Simulation summary

CaNi2Pb2O7 (space group Cmc21) was studied in PBE+U, where its a-axis lattice constant equals 19.41 Å, its b-axis length equals 5.522 Å and its unit cell dimension c equals 5.695 Å.
Within DFT-PBEsol, LiCo2 (space group No. 194) (spin polarization neglected) is found to have an a-axis lattice constant of 4.575 Å, a unit cell dimension c of 7.438 Å, a density of 6.148 g/cm^3 and a mean NN distance of 2.380 Å.
Within DFT-PBE, ordered Mg0.125Cd0.125Zn0.75S (space group No. 111) is found to have an a-axis lattice constant of 5.538 Å, a unit cell dimension c of 11.07 Å, a density of 3.842 g/cm^3 and a mean NN distance of 2.384 Å.
Within DFT-PBE, HfSi2O6 (space group No. 21) is found to have an a-axis lattice constant of 5.211 Å, a b-axis length of 9.892 Å, a unit cell dimension c of 6.016 Å, a density of 3.541 g/cm^3 and a mean NN distance of 1.664 Å.
Experiment gives unstrained CuZr (amorphous, metallic glass) a density of 7.33 g/cm³. Within DFT-PBEsol, CuZr (space group No. 8) (biaxial ε∥ = -1%, (010) plane) is found to have an a-axis lattice constant of 6.335 Å, a b-axis length of 8.238 Å, a unit cell dimension c of 5.330 Å, a density of 7.687 g/cm^3, a mean NN distance of 2.622 Å and a shortest center-to-vertex distance in the Zr coordination polyhedron of 2.692 Å.
VW2NbS8 (space group Pmm2) (+1.5% biaxial strain in the (010) plane) was studied in PBE+D3(BJ), where its a-axis lattice constant equals 3.236 Å, its b-axis length equals 11.82 Å, its unit cell dimension c equals 5.614 Å, its density equals 5.938 g/cm^3, its mean NN distance equals 2.400 Å and its shortest center-to-vertex distance in the V coordination polyhedron equals 2.365 Å.
Within DFT-PBEsol, Ca3Ag3SbPAs (space group No. 174) is found to have an a-axis lattice constant of 7.158 Å, a unit cell dimension c of 4.303 Å, a density of 5.840 g/cm^3 and a mean NN distance of 2.790 Å.
As measured, MgSiO3 (enstatite, Pbca) has a density of 3.209 g/cm³ (298 K, specific gravity). Within DFT-PBEsol, MgSiO3 (space group No. 12) is found to have an a-axis lattice constant of 12.53 Å, a b-axis length of 2.902 Å, a unit cell dimension c of 5.607 Å, a density of 3.325 g/cm^3, a mean NN distance of 1.704 Å and an angle β between the conventional lattice vectors a and c of 100.3 deg.
Within DFT-r2SCAN, YLuSi2O7 (space group No. 5) is found to have an a-axis lattice constant of 6.829 Å, a b-axis length of 8.915 Å, a unit cell dimension c of 4.733 Å, a density of 5.089 g/cm^3, a mean NN distance of 1.737 Å and an angle β between the conventional lattice vectors a and c of 101.9 deg.
fresnoite-type V3Tl2O8 was studied in PBE+U, where its a-axis lattice constant equals 9.062 Å and its unit cell dimension c equals 5.698 Å.
Within DFT-PBE, Hg2BiBr (space group No. 166) (at p = 2 GPa) is found to have an a-axis lattice constant of 4.310 Å, a unit cell dimension c of 22.02 Å, a density of 9.705 g/cm^3 and a mean NN distance of 3.061 Å.
Within DFT-PBEsol, ordered In0.5Ga1.5O3 (space group No. 8) (remark: doubtful) is found to have an a-axis lattice constant of 11.37 Å and a unit cell dimension c of 6.688 Å.
Within PBE+D3(BJ), SnSSe (space group P2/m) (+2% uniaxial strain along [001]) is found to have an a-axis lattice constant of 5.872 Å, a b-axis length of 3.744 Å, a unit cell dimension c of 6.620 Å, a density of 5.243 g/cm^3, a mean NN distance of 2.645 Å and a shortest center-to-vertex distance in the S coordination polyhedron of 2.608 Å.
Sn2PbSi5 (space group No. 35) (biaxial ε∥ = -1%, (001) plane) was studied in DFT-r2SCAN, where its a-axis lattice constant equals 8.164 Å, its b-axis length equals 8.281 Å, its unit cell dimension c equals 5.981 Å, its density equals 4.805 g/cm^3, its mean NN distance equals 2.479 Å and its shortest center-to-vertex distance in the Pb coordination polyhedron equals 2.609 Å.
Within DFT-PBE, Ag3Cu3Sn2 (space group No. 38) is found to have an a-axis lattice constant of 4.502 Å, a b-axis length of 11.80 Å, a unit cell dimension c of 10.36 Å, a density of 9.073 g/cm^3, a mean NN distance of 2.746 Å and a shortest center-to-vertex distance in the Sn coordination polyhedron of 2.759 Å.
Within PBE+D3(BJ), WVSe4 (space group No. 187) is found to have an a-axis lattice constant of 3.285 Å, a unit cell dimension c of 12.55 Å, a density of 7.795 g/cm^3, a mean NN distance of 2.507 Å, a shortest center-to-vertex distance in the Se coordination polyhedron of 2.479 Å and a longest Se–neighbour distance in the first coordination sphere of 2.536 Å.
Within DFT-r2SCAN, Hf3Mo3C2N4 (space group P-3m1) is found to have an a-axis lattice constant of 3.073 Å, a unit cell dimension c of 16.73 Å, a density of 10.96 g/cm^3 and a mean NN distance of 2.242 Å.
Cd5SeTe4 (space group R3m) was studied in DFT-PBEsol, where its a-axis lattice constant equals 4.542 Å, its unit cell dimension c equals 55.57 Å, its density equals 5.778 g/cm^3 and its mean NN distance equals 2.760 Å.
Within DFT-PBE, Nd2Fe12As4P3 (space group No. 174) is found to have an a-axis lattice constant of 9.318 Å and a unit cell dimension c of 3.728 Å.
ordered CdTe0.75Se0.25 (space group No. 215) was studied in DFT-PBE, where its a-axis lattice constant equals 6.515 Å, its density equals 5.472 g/cm^3 and its mean NN distance equals 2.774 Å.
Within DFT-PBEsol, PtNiGe (space group No. 194) (at p = 10 GPa) is found to have an a-axis lattice constant of 4.037 Å, a unit cell dimension c of 5.385 Å, a density of 14.27 g/cm^3, a mean NN distance of 2.451 Å and a Ge-site bond length averaged over the 3 nearest neighbours of 2.331 Å.
In experiments on In2O3 (R-3c), a = 5.487, c = 14.51 Å (α, corundum) and the density is 7.31 g/cm³ (rhombohedral). Within DFT-PBEsol, rhombohedral In2O3 is found to have an a-axis lattice constant of 5.518 Å, a unit cell dimension c of 14.55 Å, a density of 7.210 g/cm^3, a mean NN distance of 2.133 Å and a shortest interatomic distance involving In of 2.133 Å.
Within DFT-PBEsol, CoVO4 (space group Cmmm) (+0.5% biaxial strain in the (010) plane) is found to have an a-axis lattice constant of 6.191 Å, a b-axis length of 6.223 Å, a unit cell dimension c of 2.819 Å, a density of 5.316 g/cm^3, a mean NN distance of 1.864 Å and a shortest center-to-vertex distance in the V coordination polyhedron of 1.881 Å.
Within DFT-PBE, HfTa2C3 (space group No. 12) is found to have an a-axis lattice constant of 5.546 Å, a b-axis length of 9.609 Å, a unit cell dimension c of 5.557 Å, a density of 13.71 g/cm^3, a mean NN distance of 2.252 Å and an angle β between the conventional lattice vectors a and c of 109.4 deg.
FeCoGeSi (space group No. 4) was studied in DFT-PBE, where its a-axis lattice constant equals 4.544 Å, its b-axis length equals 4.544 Å, its unit cell dimension c equals 4.573 Å, its density equals 7.578 g/cm^3, its mean NN distance equals 2.332 Å and its angle β between the conventional lattice vectors a and c equals 90.39 deg.
In experiments on SrVO3 (Pm-3m), a = 3.85 Å (polycrystal, 80% dense, 295 K, powder X-ray diffraction). cubic perovskite SrVO3 (ferromagnetic) was studied in DFT-PBE, where its a-axis lattice constant equals 3.859 Å, its density equals 5.391 g/cm^3 and its mean NN distance equals 2.089 Å.
Li2Co3B2 (space group No. 55) was studied in DFT-PBE, where its a-axis lattice constant equals 5.503 Å, its b-axis length equals 8.779 Å and its unit cell dimension c equals 2.637 Å.
Within rev-vdW-DF2, PbZnO2 (space group No. 99) (-1.2% strain applied along the [110] axis) is found to have an a-axis lattice constant of 3.988 Å, a unit cell dimension c of 4.117 Å, a density of 7.725 g/cm^3, a mean NN distance of 2.111 Å, a shortest center-to-vertex distance in the O coordination polyhedron of 2.026 Å and a longest O–neighbour distance in the first coordination sphere of 2.026 Å.
Within DFT-r2SCAN, Ta2NbCo9 (space group No. 164) is found to have an a-axis lattice constant of 5.093 Å, a unit cell dimension c of 6.239 Å, a density of 11.67 g/cm^3, a mean NN distance of 2.546 Å, a shortest center-to-vertex distance in the Nb coordination polyhedron of 2.546 Å and a longest Nb–neighbour distance in the first coordination sphere of 2.547 Å.
BiSbSeTe2 (space group No. 8) was studied in PBE+D3(BJ), where its a-axis lattice constant equals 20.01 Å, its b-axis length equals 4.243 Å, its unit cell dimension c equals 7.323 Å, its density equals 7.155 g/cm^3, its mean NN distance equals 2.972 Å and its angle β between the conventional lattice vectors a and c equals 96.86 deg.
Within DFT-PBEsol, CaTlInN2 (space group No. 8) is found to have an a-axis lattice constant of 6.012 Å, a b-axis length of 3.452 Å, a unit cell dimension c of 7.983 Å, a density of 7.980 g/cm^3, a mean NN distance of 2.317 Å and an angle β between the conventional lattice vectors a and c of 103.4 deg.
Pt3Cd3Ga2 (space group Pmm2) (-0.8% uniaxial strain along [001]) was studied in DFT-PBE, where its a-axis lattice constant equals 4.179 Å, its b-axis length equals 7.331 Å, its density equals 11.93 g/cm^3, its mean NN distance equals 2.624 Å, its shortest center-to-vertex distance in the Ga coordination polyhedron equals 2.432 Å and its longest Ga–neighbour distance in the first coordination sphere equals 2.919 Å.